| crystal | space group | case | functional | average volume per atom [Å3/atom] | observed |
|---|---|---|---|---|---|
| NiGe | C2/m | - | CHGNet 0.3.0 (machine-learned potential) | 13.8 | NiGe (Pnma): volume = 13.40 Å³/atom (diffraction) |
| CsSbSeTe | R3m | - | r2SCAN meta-GGA | 36.3 | - |
| PdAg2O2 | Immm | biaxially strained by -1% in the (010) plane | GGA-PBEsol | 13.1 | unstrained PdAg2O2 (Immm): volume = 13.56 Å³/atom (diffraction) |
| Na2O | Fd-3m | - | GGA-PBEsol | 40.9 | Na2O (Fm-3m): volume = 14.25 Å³/atom (diffraction) |